Computed values

formula & symmetry & system & observed & theory & remark & calculated E_gap [eV] \\
\hline
ZnBa₂O₂Br₂ & C2/m & - & - & hybrid DFT (HSE06) & - & 5.19 \\
MgPb2I6 & C2/m & - & - & HISS & - & 3.36 \\
In₃PdIr₂ & P4/mmm & - & - & AM05 & - & 0.00 \\
Co₂Si₃ & P3̄m1 & - & - & OFR2 & - & 0.00 \\
Ga₂S₃ & R3̄c & - & Ga2S3 (α): band gap 3.42 eV (77 K, transmission and reflectivity) & GAM & - & 0.44 \\
Cr2MoFe & R-3m & - & - & DFT (r2SCAN) & doubtful & 0.00 \\
HfMo2Si6 & C222 & - & - & hybrid DFT (HSE06) & - & 0.00 \\
NiNaO₂ & P2₁/c & +4.5% shear strain between [100] and [010] & - & hybrid DFT (HSE06) & - & 2.06 \\
γ-InSe & - & at 3 GPa & InSe (rhombohedral, R3m) at ambient pressure: band gap 1.32 eV (indirect) & HSE06+D3(BJ) & doubtful: the k-points may have missed a band edge, or a crossing of bands & 1.32 \\
MgBa₂S₃ & P3̄m1 & - & - & M06-2X & - & 5.01 \\
monoclinic GaTe & C2/m & +1.5% uniaxial strain along [010] & unstrained GaTe (layered, C2/m): band gap 1.8 eV (0 K) & HSE06+D3(BJ) & - & 1.52 \\
Ni₄PdCo & Cmmm & +2.25% biaxial strain in the (001) plane & - & DFT (r2SCAN) & - & 0.00 \\
AlCoRu & Cmcm & +1.6% biaxial strain in the (001) plane, other dimensions held & - & PBEsol+DMFT & - & 0.00 \\
SnSTe & P63mc & - & - & HSE06+D3(BJ) & - & 0.00 \\
InAgNi₂ & P4/mmm & - & - & DFT (PBEsol) & - & 0.00 \\
Rh₂YGeAs & I4mm & - & - & hybrid DFT (HSE06) & - & 0.00 \\
K₂RbF₃ & Immm & - & - & CAM-B3LYP & - & 10.15 \\
Ag2CdSiTe4 & I-42m & - & - & PBEsol+D3(BJ) & - & 0.32 \\
Al₃PAs₂ & Cmc2₁ & - & - & hybrid DFT (HSE06) & - & 2.51 \\
V₂O₅ & P1̄ & at 6 GPa & V2O5 (Pmmn) at ambient pressure: band gap 2.23 eV & evGW0@r2SCAN & - & 3.36 \\
TlRb₃Cl₄ & I4/mmm & +3% biaxial strain in the (100) plane & - & hybrid DFT (HSE06) & - & 4.82 \\
IrMn₃ & Pm3̄m & - & band gap 0 eV (L12 (AuCu3 type), metallic, no gap) & WC & - & 0.00 \\
Pb₄SSe₂Te & P4mm & - & - & hybrid DFT (HSE06) & - & 0.64 \\
TiNb2Sn & P42/mmc & - & - & DFT (PBEsol) & - & 0.00 \\
In₂LaRbCl₆ & R3 & +1.6% biaxial strain in the (10-10) plane, other dimensions held & - & hybrid DFT (HSE06) & - & 4.50 \\
ZnHgSeTe & I2₁2₁2₁ & at 8 GPa & - & DFT-LDA & doubtful: the gap is so narrow that the bands may be crossed or inverted & 0.11 \\
full-Heusler Fe₂MnGe & - & - & - & vdW-DF-cx & - & 0.00 \\
GeAsSe & Pnna & +1.5% uniaxial strain along [010] & - & RS-DDH & - & 2.13 \\
ZnMgO₂ & P3m1 & +1.5% uniaxial strain along [0001] & ZnMgO2 (alloy, P63mc): band gap 4.5 eV (film) & WC & - & 1.68 \\
LaAuO & P4/nmm & - & - & vdW-DF & - & 0.51 \\
W₃NbTa₂C₃ & P3m1 & - & - & r2SCAN+D3(BJ)-ATM & - & 0.00 \\
Al₂Ga₂InP₅ & Imm2 & on the lattice of InGa2Al2As5 & - & hybrid DFT (HSE06) & - & 2.00 \\